Computed values

r2SCAN gives cubic TiNiZn₂ (space group F4̄3m, no. 216) a crystal density of 7.51 g cm⁻³, a decomposition energy ΔEd (compound minus competing phases) of 22 meV atom⁻¹, a crystal binding energy relative to isolated atoms of 3.38 eV/atom and a density of states at the Fermi energy of 0.42 per eV per atom.
r²SCAN+rVV10 gives monoclinic arsenic triselenide (As₂Se₃) (space group P2₁/m, no. 11) a B0 of 29 GPa. When As2Se3 (amorphous) is measured, the bulk modulus is 14 GPa.
r2SCAN gives tetragonal PtCu₂Zn (space group P4/mmm, no. 123) a total magnetic moment per atom of 0.00 μB per atom.
r²SCAN+U gives rhombohedral LaCuO₃ (101̄4) (space group R3̄c, no. 167) a surface energy of 1.19 J/m2.
r2SCAN predicts that orthorhombic Re₃Ir₁₁Al₁₆ (100) (space group Cmmm, no. 65) (slab: large) has a r²SCAN adsorption energy of CO of -0.92 eV.
r2SCAN predicts that RuAsSe (space group P21/c) has a computed Eg (direct) of 1.06 eV.
r²SCAN+U predicts that a neutral vacant Ni site (VNi) in orthorhombic Zn₂Ni₁₁O₁₃ (space group Immm, no. 71) (Ni-rich chemical potentials) has a formation enthalpy of 3.49 eV.
r²SCAN+U predicts that monoclinic LiNi₄O₈ (space group C2/m, no. 12) has a crystal density of 4.64 g cm⁻³ and a decomposition energy ΔEd (compound minus competing phases) of 82 meV atom⁻¹.
r²SCAN+rVV10 predicts that Ba2Mg2As2S (space group R-3m) has a shear modulus of 34 GPa and a modulus of elasticity of 82 GPa.
HSE06 gives trigonal SrCu₂SiSe₄ (space group P3₁21, no. 152) a computed Eg (direct) of 2.48 eV.
PBEsol predicts that the (310) surface of TaNb4S4 (space group I4/m) has a surface energy of 1.27 J/m2.
r2SCAN predicts that monoclinic Nd₂Te₃O₁₂ (space group C2/c, no. 15) has a B0 of 86 GPa.
r²SCAN+rVV10 gives rhombohedral LiBi₂Te₄ (space group R3̄m, no. 166) an atomic volume of 31.1 Å³ per atom.
r2SCAN predicts that distorted perovskite strontium hafnium sulfide has a crystal density of 5.18 g cm⁻³, a decomposition energy ΔEd (compound minus competing phases) of 6 meV atom⁻¹ and a crystal binding energy relative to isolated atoms of 5.50 eV/atom.
HSE06+D3 predicts that monoclinic KW₂O₄F₅ (space group P2/c, no. 13) has a computed energy band gap of 4.42 eV.
r2SCAN gives monoclinic TlHf₂N₃ (space group P2₁/m, no. 11) an E_f of -1.37 eV/atom.
r2SCAN predicts that monoclinic Zr₅O₂ (112) (space group C2/c, no. 15) has a work function of 3.64 eV.
r²SCAN+rVV10 predicts that the (100) surface of Tl3AgI4 (space group Pmmn) (remark: perhaps lowered by a distortion) has a surface energy of 0.28 J/m2.
r²SCAN, averaged at 300 K, over all directions predicts that GaSe (space group P-6m2) has a ⟨mh*⟩ of 0.34 m0. Measurements on it find a hole mass of 1.1 m_e (epsilon (AB stacking), in the basal plane, 85 K, ARPES).
r²SCAN+U predicts that the (211) surface of CuAl2O4 (space group I41/amd) (remark: may be polar) has a surface energy of 1.73 J/m2.
r2SCAN gives monoclinic Co₂GeSi (space group P2₁, no. 4) a crystal density of 8.06 g cm⁻³, a decomposition energy ΔEd (compound minus competing phases) of 70 meV atom⁻¹, a crystal binding energy relative to isolated atoms of 4.72 eV/atom and a density of states at the Fermi energy of 0.19 per eV per atom.
r2SCAN predicts that orthorhombic Ta₄SbSe (space group Pmma, no. 51) has a shear modulus of 35 GPa and a modulus of elasticity of 86 GPa.
r²SCAN+rVV10 gives orthorhombic CsKSe₂ (space group Pmc2₁, no. 26) an E_f of -1.13 eV/atom.
r²SCAN, at 300 K with vibrations gives orthorhombic CaMg₁₅O₁₆ (space group Cmmm, no. 65) a r2SCAN volume at 300 K including vibrational effects of 9.76 Å³ per atom.